{"compound": "K2Y2B2P4O16(OH)2", "space_group": "P-1", "method": "HSE06 hybrid DFT", "calculated band gap [eV]": 7.51}
{"compound": "KLu2CuS4", "space_group": "Cmcm, #63", "method": "r2SCAN meta-GGA", "volume [Å³/atom]": 21.6}
{"compound": "Pd5PbSb", "space_group": "P4/mmm, #123", "system": "(112) face", "method": "r2SCAN meta-GGA", "work function [eV]": 4.58}
{"compound": "Ti4BN2", "space_group": "P-1, #2", "method": "r2SCAN meta-GGA", "net magnetic moment [μB/atom]": 0.00}
{"compound": "HoSbTe3", "space_group": "R-3m, #166", "system": "(0001) face", "method": "r2SCAN+rVV10", "remark": "4f levels left out", "ionization energy [eV]": 6.07}
{"compound": "ScInTe3", "space_group": "Fddd, #70", "method": "HSE06 hybrid DFT", "calculated band gap [eV]": 0.27}
{"compound": "Fe13Ni3", "space_group": "Amm2", "method": "r2SCAN meta-GGA", "volume [Å³/atom]": 11.6}
{"compound": "BiCuP2Se6", "space_group": "R-3, #148", "system": "(0001) face", "method": "r2SCAN+rVV10", "ionization energy [eV]": 5.94}
{"compound": "Ca7CdGe16O40", "space_group": "P1, #1", "method": "HSE06 hybrid DFT", "calculated band gap [eV]": 4.46}
{"compound": "FeCo10B3", "space_group": "Fm-3m, #225", "system": "pH: 0", "method": "a Pourbaix diagram (r2SCAN, with tabulated energies of ions and oxides)", "driving force to decompose in water at pH 0 and 0.3 V [eV per atom]": 1.98, "share of its atoms other than O and H that dissolve or leave as gas at pH 0 and 0.3 V [%]": 100, "volume of the solids with oxygen that it turns into at pH 0 and 0.3 V, over its own": 0.0}
{"compound": "Hf3InN", "space_group": "Cmcm, #63", "method": "r2SCAN meta-GGA", "density [g/cm³]": 12.47, "energy above competing phases [meV/atom]": -32, "cohesive energy [eV/atom]": 6.22, "states at Fermi level [per eV per atom]": 0.41}
{"compound": "Y3GeSe2", "space_group": "Immm", "method": "r2SCAN+rVV10", "shear modulus [GPa]": 53, "Young's modulus [GPa]": 130}
{"compound": "In2TeSe4", "space_group": "I4/m", "method": "HSE06 hybrid DFT", "calculated least direct gap [eV]": 2.23, "calculated band gap with spin-orbit coupling [eV]": 2.12}
{"compound": "MnVTe3", "space_group": "P2_1/m, #11", "method": "r2SCAN+rVV10", "volume [Å³/atom]": 25.4}
{"compound": "RbLaS4", "space_group": "P4/nbm, #125", "method": "an optimally tuned hybrid (PBE-based)", "tuned share of exact exchange at short range [%]": 30.0, "spread of the Wannier function that it's tuned on [Å²]": 2.40}
{"compound": "Sr3Al2O6", "space_group": "I4/mmm", "experiment": "Sr3Al2O6 (Pa-3): band gap 6.3 eV", "method": "DD-RSH-CAM with spin-orbit coupling", "calculated band gap [eV]": 5.29}
{"compound": "Sn5SbTe4", "space_group": "I4/m, #87", "method": "r2SCAN+rVV10", "density [g/cm³]": 6.60, "energy above competing phases [meV/atom]": 16, "cohesive energy [eV/atom]": 3.23, "states at Fermi level [per eV per atom]": 0.36}
{"compound": "LiAc2TaO6", "space_group": "P2_1/c, #14", "method": "r2SCAN meta-GGA", "volume [Å³/atom]": 13.5}
{"compound": "HgGa4Sb4Te", "space_group": "R3m, #160", "system": "(11-20) face", "method": "r2SCAN+rVV10", "surface energy [J/m2]": 0.57}
{"compound": "Sc4Sb3Te", "space_group": "Cmmm, #65", "system": "(010) face", "method": "the study of adsorption in BEEF-vdW (on RPBE's structures)", "spread of the adsorption energy of O over BEEF-vdW's ensemble [eV]": 0.41}
{"compound": "CaSb4Te7", "space_group": "P-3m1, #164", "method": "r2SCAN+rVV10", "density [g/cm³]": 5.98, "energy above competing phases [meV/atom]": 21, "cohesive energy [eV/atom]": 2.98}
{"compound": "ordered CdTe0.5S0.5", "space_group": "P3m1, #156", "method": "r2SCAN+rVV10", "bulk modulus [GPa]": 50}
{"compound": "BaPdF4", "space_group": "I4/mcm, #140", "method": "r2SCAN meta-GGA", "net magnetic moment [μB/atom]": 0.00}
{"compound": "Fe3Co7", "space_group": "C2/m", "method": "r2SCAN meta-GGA", "calculated band gap [eV]": 0.00}